DFT results

DFT (PBE) run on MnCoO₃ (manganese cobalt oxide) (R-3, #148) finished: shear modulus (Hill average) = 52.35 GPa, Young's modulus (Hill average) = 143.4 GPa, elastic constant C11 = 307.2 GPa, elastic constant C12 = 122.8 GPa, elastic constant C13 = 129.6 GPa, elastic constant C33 = 276.3 GPa
PET-MAD-S 1.6 (machine-learned potential) run on ZnTe (zinc telluride) (P6₄22, #181) finished: shear modulus (Hill average) = 30.53 GPa, Young's modulus (Hill average) = 76.97 GPa, Poisson's ratio (Hill average) = 0.261, longitudinal speed of sound in a polycrystal = 3.909 km/s, transverse speed of sound in a polycrystal = 2.224 km/s, elastic Debye temperature = 248.6 K; vs experiment: ZnTe (F-43m): shear modulus 23.5 GPa, Young's modulus 61.1 GPa, Poisson's ratio 0.3, longitudinal speed of sound 3.8 km/s (298 K), Debye temperature 220 K
PET-OMAD-S (machine-learned potential) run on YSc₂InN₄ (yttrium scandium indium nitride) (Pmm2, #25) finished: shear modulus (Hill average) = 117.1 GPa, Young's modulus (Hill average) = 288.8 GPa, Poisson's ratio (Hill average) = 0.233, longitudinal speed of sound in a polycrystal = 7.554 km/s, transverse speed of sound in a polycrystal = 4.456 km/s, elastic Debye temperature = 636.7 K
Stillinger-Weber (force field) run on Zn2STe (P3m1) finished: shear modulus (Hill average) = 36.41 GPa, Young's modulus (Hill average) = 96.84 GPa, elastic constant C11 = 173.0 GPa, elastic constant C12 = 87.53 GPa, elastic constant C13 = 58.35 GPa, elastic constant C33 = 123.0 GPa
MACE-MPA-0 (machine-learned potential) run on TiGeO4 (Cmmm), on the lattice of SnGeO4 finished: shear modulus (Hill average) = 91.73 GPa, Young's modulus (Hill average) = 224.6 GPa
MACE-MPA-0 (machine-learned potential) run on ordered InGa₀.₅Al₀.₅S₃ (P-6m2, #187) finished: shear modulus (Hill average) = 30.60 GPa, Young's modulus (Hill average) = 81.64 GPa, elastic constant C11 = 119.6 GPa, elastic constant C12 = 80.50 GPa, elastic constant C13 = 47.05 GPa, elastic constant C33 = 149.8 GPa
MACE-MPA-0 (machine-learned potential) run on NbTi₂Si₆ (niobium titanium silicide) (C222, #21) finished: shear modulus (Hill average) = 128.0 GPa, Young's modulus (Hill average) = 313.9 GPa, Poisson's ratio (Hill average) = 0.226, longitudinal speed of sound in a polycrystal = 8.850 km/s, transverse speed of sound in a polycrystal = 5.264 km/s, elastic Debye temperature = 715.5 K
PET-MAD-S 1.6 (machine-learned potential) run on B2 ZnAg finished: shear modulus (Hill average) = 20.22 GPa, Young's modulus (Hill average) = 56.40 GPa, elastic constant C11 = 90.78 GPa, elastic constant C12 = 88.05 GPa, elastic constant C44 = 61.00 GPa, Poisson's ratio (Hill average) = 0.394; vs experiment: C11 101.9 GPa (ultrasonic pulse-echo data of Matsuo 1980), C44 54.8 GPa (ultrasonic pulse-echo data of Matsuo 1980)
PET-OMat-S (machine-learned potential) run on InSc₂N₃ (indium scandium nitride) (Immm, #71) finished: shear modulus (Hill average) = 115.1 GPa, Young's modulus (Hill average) = 284.4 GPa
MACE-MPA-0 (machine-learned potential) run on LaY₂N₃ (lanthanum yttrium nitride) (P-3m1, #164) finished: shear modulus (Hill average) = 93.31 GPa, Young's modulus (Hill average) = 229.5 GPa, elastic constant C11 = 264.1 GPa, elastic constant C12 = 74.96 GPa, elastic constant C13 = 76.84 GPa, elastic constant C33 = 289.7 GPa
Stillinger-Weber (force field) run on CdZnSe2 (P-4m2) finished: shear modulus (Hill average) = 29.46 GPa, Young's modulus (Hill average) = 75.85 GPa, elastic constant C11 = 110.4 GPa, elastic constant C12 = 31.61 GPa, elastic constant C13 = 40.90 GPa, elastic constant C33 = 87.85 GPa
GFN1-xTB (tight binding) run on B₆P₅As (Cm, #8) finished: shear modulus (Hill average) = 133.8 GPa, Young's modulus (Hill average) = 314.3 GPa, Poisson's ratio (Hill average) = 0.174, Vickers hardness (empirical estimate) = 20.21 GPa, longitudinal speed of sound in a polycrystal = 10.05 km/s, transverse speed of sound in a polycrystal = 6.315 km/s